Computed values

compound  space group  method  volume [Å³ per atom]  lab value
Co1 H1 O2  R3̄m  r2SCAN+U  7.6  Co1 H1 O2 (P63/mmc): volume = 7.77 Å³/atom (diffraction)
TiO₂-II  Pbcn  DFT-r2SCAN  10.2  TiO2 (P42/mnm): volume = 10.40 Å³/atom (diffraction)
rocksalt GdP  -  DFT-r2SCAN  23.7  -
Cs1 S2 Sb1  P2₁/c  r2SCAN+rVV10  32.1  volume = 32.64 Å³/atom (diffraction)
O6 Sr3 U1  P2₁/c  DFT-r2SCAN  16.2  volume = 16.09 Å³/atom (diffraction)
orthorhombic YInO₃  -  DFT-r2SCAN  12.9  YInO3 (P63cm): volume = 13.86 Å³/atom (diffraction)
AgPdO2  P2/m  DFT-r2SCAN  13.2  -
wurtzite SiC  -  DFT-r2SCAN  10.3  volume = 10.34 Å³/atom (diffraction)
Ba2ZnSe3  Pnma  r2SCAN+rVV10  29.5  -
Mg6 S1 Se5  C2/m  DFT-r2SCAN  20.0  -
Sr2YNbO6  Pn-3  DFT-r2SCAN  14.2  Sr2YNbO6 (P21/c): volume = 14.05 Å³/atom (293 K, diffraction)
Cu2 Hg1 S2 Sn1 Te2  C2  r2SCAN+rVV10  25.1  -
Ag1 Ba2 O4 Sc1  P4/mmm  DFT-r2SCAN  17.9  -
Ba1 Mg1 O8 S2  R3̄  DFT-r2SCAN  12.7  -
ikunolite (Bi4S3)  R-3m  r2SCAN+rVV10  28.5  volume = 27.83 Å³/atom (diffraction)
La6 Mg1 S14 Sn2  P3  DFT-r2SCAN  24.5  -
Au2 F8 Sb1  C2/m  r2SCAN+rVV10  14.2  -
Ba3Mn2RuO9  R3m  r2SCAN+U  13.4  -
Cu1 H6 O6 Sr2  P2₁/c  DFT-r2SCAN  9.5  volume = 9.61 Å³/atom (296 K, diffraction)
Cu2 La1 O2 Sc1 Se2  P4mm  DFT-r2SCAN  16.5  -
MgMo2O4  Fd-3m  r2SCAN+U  12.1  -
BaCuN  C2/c  DFT-r2SCAN  20.6  volume = 20.67 Å³/atom (diffraction)
Cd1 F6 La1 Na1  P3  DFT-r2SCAN  13.1  -
Cl1 Cs1 O3 U1  P2₁/m  DFT-r2SCAN  23.1  volume = 22.59 Å³/atom (296 K, diffraction)